Computed values

According to DFT (PBEsol), the zirconium manganese antimonide Zr₅MnSb₂ (I4/mcm, no. 140) has an average volume per atom of 20.6 A^3/atom.

According to DFT (PBEsol), the (10-11) surface of Pd2NiSn4 (R-3m) (14.4 Å film) has a γ_surf of 0.91 J m-2.

At the r2SCAN+D3(BJ) level, Sb substituting for Sn in NbV2Sn2S10 (P-3m1) (1 in 6) shows a density of states within about 0.4 eV of the Fermi energy of 0.444 states/eV per atom, a spin polarisation of the electronic states near the Fermi level of 62.06 %, a net spin magnetisation per cell of 7.55 Bohr magnetons and a largest on-site spin moment of 1.309 Bohr magnetons.

At the BLYP level, CuInS2 (Pnma) (remark: doubtful: it includes the strain energy of another functional's geometry) shows a heat of formation of -0.37 eV atom⁻¹. In experiments on CuInS2 (I-42d), the formation enthalpy is -222 kJ/mol (give or take 0.034, from 902 to 1,110 K, by Knudsen-cell mass spectrometry).

According to v2-sregTM, the vanadium rhodium silicide V₅RhSi₂ (P4̄m2, no. 115) has a density of states within about 0.4 eV of the Fermi energy of 0.672 states/eV per atom.

According to OFR2, the (110) face of Au-Ag compound Au₃Ag₇ (C2/m, no. 12) (7.8 Å film) (remark: doubtful: it includes the strain energy of another functional's geometry) has a γ_surf of 1.14 J m-2.

According to HSE06 hybrid DFT, the (112̄0) face of niobium gallium nitride Nb₂GaN (P6₃/mmc, no. 194) (7.8 Å film) (remark: doubtful: it includes the strain energy of another functional's geometry) has a γ_surf of 1.99 J m-2.

At the DFT (PBEsol) level, indium substituting for zinc (InZn) (10-fold site) in Lu-Zn compound LuZn₁₂ (C2/m, no. 12) (1 in 24) shows a density of states within about 0.4 eV of the Fermi energy of 0.212 states/eV per atom.

At the WC level, the palladium aluminum sulfide Pd₂AlS₃ (Cm, no. 8) (remark: doubtful: it includes the strain energy of another functional's geometry) shows a heat of formation of -0.58 eV atom⁻¹.

According to LDA+U, the gadolinium ruthenium silicide GdRu₂Si₂ (I4/mmm, no. 139) has a density of states within about 0.4 eV of the Fermi energy of 0.510 states/eV per atom, a spin polarisation of the electronic states near the Fermi level of -2.56 % and a largest on-site spin moment of 6.924 Bohr magnetons. Experiment gives it an ordered moment of 6.98 μB (for Gd, at 5 K, by neutron diffraction, on a powder).

According to r2SCAN meta-GGA, a neutral gallium-site vacancy (VGa) (4-fold site) in Ga₂Al₄N₃As₃ (P3m1, no. 156) (36-atom cell) has a largest host-atom relaxation distance of 0.398 Å.

At the PET-OMat-S (machine-learned potential) level, MgLaRhGe2 (I-4m2) (remark: without LO-TO splitting) shows an ω_max(Γ) of 295 cm-1.

At the r2SCAN meta-GGA level, cerium substituting for lanthanum (CeLa) in magnesium lanthanum niobium nitride Mg₂LaNbN₄ (Pmn2₁, no. 31) (1 in 4) shows a computed maximum gap around the Fermi energy of 2.288 eV and a computed energy gap between occupied and unoccupied states of 0.457 eV.

At the optB88-vdW level, the (100) face of Mg-In-Ga compound Mg₅In₂Ga (I4/mmm, no. 139) (4.5 Å film) shows a work function Φ of 3.45 eV.

At the r2SCAN+rVV10 level, the (100) face of Zr-Ni-Sn compound Zr₂Ni₂Sn (P4₂/mnm, no. 136) (3.5 Å film) (remark: doubtful: it includes the strain energy of another functional's geometry) shows a γ_surf of 2.19 J m-2.

At the HSE06 hybrid DFT level, chlorine substituting for selenium (ClSe) (site 1 of 2) in yttrium scandium indium selenide YSc₂In₃Se₆ (C2/m, no. 12) (1 in 18) (remark: doubtful: the cells may differ in a second way, such as a distortion that only some of them made, so their differences needn't come from the stated change) shows a computed maximum gap around the Fermi energy of 1.132 eV.

According to HSE06+D3(BJ), a 2D sheet of Hf₂TaS₃Te₃ (Cm, no. 8) (1 layer) has a density of states within about 0.2 eV of the Fermi energy of 0.342 states/eV per atom.

According to DFT (PBEsol), the Sc-Ir-In compound Sc₃Ir₂In₃ (P6̄2m, no. 189) has a density of states within about 0.2 eV of the Fermi energy of 0.700 states/eV per atom.

At the DFT (PBEsol) level, the copper aluminum selenide CuAlSe₂ (P4₂/m, no. 84) shows an average volume per atom of 24.7 A^3/atom. Experimentally, CuAlSe2 (I-42d) has a volume of 21.54 Å³/atom (diffraction).

According to MACE-MPA-0 (machine-learned potential), La3GaO (C2/m) has a heat of formation of -1.38 eV atom⁻¹.

According to HISS, a (100) film of Pd4Au4Bi (about 9 Å thick (on the ordered crystal's own axes), with Cd for the outermost Au) has a computed band gap of 0.00 eV.

According to HSE06 hybrid DFT, AgAlSTe (Cc, no. 9) has a mean bond length at the Ag site for 4-fold coordination of 2.702 Å.

According to r2SCAN meta-GGA, the (001) surface of ScPdIn2 (Cmcm) (7.3 Å film) has a nearest-neighbor distance averaged over all atoms of 2.793 Å, a distance between the top and bottom atomic planes of the slab of 6.290 Å and a shortest nearest-neighbor distance of 2.727 Å.

At the DFT (PBEsol) level, Pd₈SbP₂ (C2/m, no. 12) shows a density of states within about 0.4 eV of the Fermi energy of 0.379 states/eV per atom, a polycrystalline shear modulus in the Voigt-Reuss-Hill approximation of 40.48 GPa, a Young's modulus E in the Hill approximation of 113.0 GPa, an isotropic Poisson ratio (VRH) of 0.396, a longitudinal sound velocity v_l (polycrystalline) of 4.749 km s⁻¹ and a transverse elastic wave velocity in the polycrystal of 1.973 km s⁻¹.